Computed values

- AlCNSi (P3m1, No. 156): r²SCAN mean atomic volume 10.4 A^3/atom
- Hg3Tl (Pm-3m, No. 221): r²SCAN mean atomic volume 27.3 A^3/atom [expt.: volume = 24.72 Å³/atom (diffraction)]